{"formula": "caesium hexafluorohafnate (Cs2HfF6)", "sg": "Fm-3m, no. 225", "xc": "DFT (r2SCAN)", "mean atomic volume [Å3/atom]": 21.5, "lab value": "Cs2HfF6 (P-3m1): volume = 19.65 Å³/atom (diffraction)"}
{"formula": "PdGe4", "sg": "P3121, no. 152", "xc": "PET-OMat-S (machine-learned potential)", "mean atomic volume [Å3/atom]": 19.0}
{"formula": "In3BN2P2", "sg": "P3m1, no. 156", "xc": "DFT-PBEsol", "mean atomic volume [Å3/atom]": 16.7}
{"formula": "TiPt3Ag2", "sg": "Cmmm, no. 65", "xc": "PET-OMAD-S (machine-learned potential)", "mean atomic volume [Å3/atom]": 15.4}
{"formula": "cinnabar (mercury(II) sulfide)", "sg": "P3221, no. 154", "case": "at 0.5 GPa", "xc": "PET-OMAD-S+D3(BJ) (machine-learned potential)", "mean atomic volume [Å3/atom]": 21.2, "lab value": "HgS (P3221) at ambient pressure: volume = 23.55 Å³/atom (diffraction)"}
{"formula": "ordered GeSe0.25Te0.75", "sg": "Pm, no. 6", "case": "at 2 GPa", "xc": "DFT-PBEsol", "mean atomic volume [Å3/atom]": 24.2}
{"formula": "Ba6NiAu", "sg": "P-31c, no. 163", "xc": "DFT (LDA)", "mean atomic volume [Å3/atom]": 44.2}
{"formula": "Ag3Cu2NiSn2", "sg": "R3m, no. 160", "xc": "DFT (r2SCAN)", "mean atomic volume [Å3/atom]": 16.3}
{"formula": "Hg3SSe2", "sg": "P3m1, no. 156", "xc": "DFT (r2SCAN)", "mean atomic volume [Å3/atom]": 28.5}
{"formula": "MgMnSn", "sg": "P4/nmm, no. 129", "case": "opposite spins on successive (110) layers", "xc": "DFT-PBEsol", "mean atomic volume [Å3/atom]": 19.4}
{"formula": "Ta2Mo5", "sg": "R-3m, no. 166", "case": "biaxial ε_∥ = +2%, (10-10) plane", "xc": "PET-OMat-S (machine-learned potential)", "mean atomic volume [Å3/atom]": 16.7}
{"formula": "Nb8Fe", "sg": "I4/mmm, no. 139", "xc": "DFT (r2SCAN)", "mean atomic volume [Å3/atom]": 17.1}
{"formula": "ordered Sn0.5Ge0.5S0.5Se0.5", "sg": "P21/m, no. 11", "case": "biaxial ε_∥ = -2%, (001) plane", "xc": "r2SCAN+rVV10", "mean atomic volume [Å3/atom]": 23.6}
{"formula": "WCrFe", "sg": "Imma, no. 74", "xc": "MS-B86bl", "mean atomic volume [Å3/atom]": 12.2}
{"formula": "AlB4N5", "sg": "I-4m2, no. 119", "case": "biaxial ε_∥ = -0.5%, (100) plane", "xc": "hybrid DFT (HSE06)", "mean atomic volume [Å3/atom]": 6.6}
{"formula": "LaY5Sb6", "sg": "C2/m, no. 12", "xc": "DFT-PBEsol", "mean atomic volume [Å3/atom]": 29.4}
{"formula": "YPd2Sn2", "sg": "I4/mmm, no. 139", "xc": "PET-OMat-S (machine-learned potential)", "mean atomic volume [Å3/atom]": 22.4}
{"formula": "CaV2S4", "sg": "Pnma, no. 62", "xc": "DFT (r2SCAN)", "mean atomic volume [Å3/atom]": 18.3}
{"formula": "FeCo3Pd3", "sg": "Imm2, no. 44", "case": "at 4 GPa", "xc": "MACE-MPA-0 (machine-learned potential)", "mean atomic volume [Å3/atom]": 13.0}
{"formula": "Ir5Mn", "sg": "Pm, no. 6", "case": "at 4 GPa", "xc": "DFT-PBEsol", "mean atomic volume [Å3/atom]": 13.5}
{"formula": "ordered In0.6Al0.4P0.8As0.2", "sg": "R3m, no. 160", "xc": "GFN1-xTB (tight binding)", "mean atomic volume [Å3/atom]": 24.4}
{"formula": "bismuthyl fluoride (BiOF)", "sg": "R-3m, no. 166", "xc": "PET-MAD-S 1.6 (machine-learned potential)", "mean atomic volume [Å3/atom]": 15.4, "lab value": "BiOF (P4/nmm): volume = 14.66 Å³/atom (diffraction)"}
{"formula": "niobium oxydiiodide (NbOI2)", "sg": "C2/m, no. 12", "xc": "SCAN+rVV10", "mean atomic volume [Å3/atom]": 27.1}
{"formula": "Na2ZnSnSSe3", "sg": "Cm, no. 8", "xc": "MS0", "mean atomic volume [Å3/atom]": 25.3}
{"formula": "WTiS2Se2", "sg": "P3m1, no. 156", "xc": "rev-vdW-DF2", "mean atomic volume [Å3/atom]": 19.8}
{"formula": "C2H6Hg", "sg": "P21/c", "case": "at 1.5 GPa", "xc": "rVV10", "mean atomic volume [Å3/atom]": 9.6}
{"formula": "1T-moly disulfide", "sg": "P-3m1, no. 164", "case": "at 1 GPa", "xc": "GFN1-xTB (tight binding)", "remark": "doubtful: it relaxed to a cell whose proportions differ from the given one's by over 8%", "mean atomic volume [Å3/atom]": 17.8, "lab value": "MoS2 (R3m) at ambient pressure: volume = 17.73 Å³/atom (diffraction)"}
{"formula": "D022 NbPd3", "case": "biaxial ε_∥ = -1.2%, (001) plane", "xc": "DFT (LDA)", "mean atomic volume [Å3/atom]": 14.4, "lab value": "unstrained NbPd3 (I4/mmm): volume = 14.90 Å³/atom (diffraction)"}
{"formula": "delafossite copper aluminum dioxide", "sg": "R-3m, no. 166", "case": "+3% [1-100] uniaxial strain", "xc": "DFT (r2SCAN)", "mean atomic volume [Å3/atom]": 10.1, "lab value": "unstrained CuAlO2 (R-3m): volume = 10.04 Å³/atom (diffraction)"}
{"formula": "Rb2NbBr2I4", "sg": "C2/m, no. 12", "case": "+1.5% [100] uniaxial strain", "xc": "SevenNet-0 (machine-learned potential)", "mean atomic volume [Å3/atom]": 42.5}
{"formula": "KNa2YCl6", "sg": "R3, no. 146", "case": "biaxial ε_∥ = -3%, (0001) plane", "xc": "DFT-PBEsol", "mean atomic volume [Å3/atom]": 26.8}
{"formula": "MnAu5Ag2", "sg": "I4/mmm, no. 139", "xc": "SevenNet-0 (machine-learned potential)", "mean atomic volume [Å3/atom]": 17.5}